DFT results

With HSEsol, we obtain for indium hydroxide (space group R-3) a calculated band gap of 4.66 eV. In experiments on In(OH)3 (Im-3), the band gap is 5.17 eV. With CAM-B3LYP, we obtain for Na2In2GeSe6 (space group Cc) (after r2SCAN+rVV10 structural relaxation) a calculated band gap of 5.01 eV. As measured, it has a band gap of 2.47 eV (powder, UV-vis-NIR diffuse reflectance). With HSEsol, we obtain for Ga2Sn2S5 (gallium tin sulfide) (space group Pna21) a calculated band gap of 2.13 eV. As measured, Ga2Sn2S5 (orthorhombic) has a band gap of 2.14 eV. With HSE06 with spin-orbit coupling, we obtain for beta-Ag8SnSe6 (geometry optimized with r2SCAN) (remark: it relaxed far from the starting structure) a calculated band gap of 0.79 eV. In the lab, it shows a band gap of 0.8 eV (powder, optical absorption).